r²SCAN+rVV10 gives a sheet of VOBr2 (Immm) (2 layers) a maximum spin magnetic moment on a single atom of 0.905 μB. HSE gives MnTiO3 (manganese titanate) (Pnma, #62) (remark: not the ground state) a maximum spin magnetic moment on a single atom of 4.570 μB. As measured, MnTiO3 (trigonal, R-3) has an ordered moment of 4.55 μB (for Mn, 4.2 K). r²SCAN predicts that CsNiI3(10-10) (P6_3/mmc, #194) (13.7 Å slab) (remark: not the ground state) has a maximum spin magnetic moment on a single atom of 1.442 μB. BEEF-vdW predicts that Ag2PbMnCl6 (R-3, #148) has a maximum spin magnetic moment on a single atom of 4.482 μB. LDA+U+SOC gives RbUO3 (Pm-3m) a maximum spin magnetic moment on a single atom of 0.641 μB and a highest atom-resolved orbital moment mL in absolute value of 1.138 μB. As measured, it has an ordered moment of 0.2 μB (for U, low-temperature neutron powder diffraction). AM05 predicts that the point defect P_O (6-fold site) in A-type yttria (1 out of 18) (remark: doubtful: differences from other cells or methods may come from unequal k-meshes, smearings or other settings) has a maximum spin magnetic moment on a single atom of 0.451 μB. optB88-vdW gives the (110) surface plane of NiMoO4 (nickel molybdate) (Cmcm, #63) (4.7 Å slab) a maximum spin magnetic moment on a single atom of 1.496 μB. GGA-PBEsol gives Tl2MnSnCl6(11-20) (R-3, #148) (3.7 Å slab) (remark: not the ground state; doubtful: the result may have an error that comes from the set-up or the analysis) a maximum spin magnetic moment on a single atom of 4.241 μB. HISS gives Hf3Cr2C2N3 (R3m, #160) a maximum spin magnetic moment on a single atom of 2.672 μB. optB88-vdW gives Mn2FeC6N6 (P-31m, #162) a maximum spin magnetic moment on a single atom of 4.393 μB. DFT-LDA gives Ca2MnI6 (P-31m, #162) a maximum spin magnetic moment on a single atom of 4.287 μB. rMS-RPBEl predicts that Fe5BrO8 (Pmm2, #25) (pair in the far arrangement) has a maximum spin magnetic moment on a single atom of 3.976 μB. optB88-vdW+U+SOC gives KRbMnF5 (Pmmm) a maximum spin magnetic moment on a single atom of 3.829 μB and a highest atom-resolved orbital moment mL in absolute value of 0.035 μB. PBEsol+SOC gives EuCd2Sb2(0001) (P-3m1, #164) (14.9 Å slab) a maximum spin magnetic moment on a single atom of 6.572 μB and a highest atom-resolved orbital moment mL in absolute value of 0.234 μB. TASK predicts that the (11-20) surface of TlCrVI6 (P312) (10.6 Å film) has a maximum spin magnetic moment on a single atom of 3.805 μB. HSE predicts that Mg2MnSe3(100) (Imm2, #44) (6.3 Å slab) (remark: not the ground state) has a maximum spin magnetic moment on a single atom of 4.511 μB. HISS gives Mg4NiO5(100) (C2/m, #12) (17.1 Å slab) a maximum spin magnetic moment on a single atom of 1.757 μB. mBEEF predicts that a neutral N vacancy (site 1 of 3) in Sr2LaNbN4 (Pmn21) (32-atom cell) (remark: doubtful: differences from other cells or methods may come from unequal k-meshes, smearings or other settings) has a maximum spin magnetic moment on a single atom of 0.083 μB. LC-ωPBE predicts that Cr substituting for Se (site 1 of 3) in ZrSe3 (P21/m) (1 in 24) has a maximum spin magnetic moment on a single atom of 3.596 μB. HSEsol predicts that the (010) surface of Sr2GdO4 (Pbam) (15.1 Å film) has a maximum spin magnetic moment on a single atom of 6.819 μB. r²SCAN+rVV10 gives the (010) surface plane of Fe2P2O7 (ferrous pyrophosphate) (P2_1/c, #14) (14.7 Å slab) a maximum spin magnetic moment on a single atom of 3.554 μB. r²SCAN gives the neutral point defect Cd_Te (next to 4 Cd) in ordered Cd0.5Zn0.5Te (P-4m2, #115) (calculated in a cell of 32 atoms) (remark: doubtful) a maximum spin magnetic moment on a single atom of 0.218 μB. HSEsol gives CrGeO4 (I4_1md, #109) a maximum spin magnetic moment on a single atom of 1.881 μB. HISS predicts that the point defect Ru_Hf in cotunnite hafnia (1 out of 8) (remark: doubtful: differences from other cells or methods may come from unequal k-meshes, smearings or other settings) has a maximum spin magnetic moment on a single atom of 1.372 μB.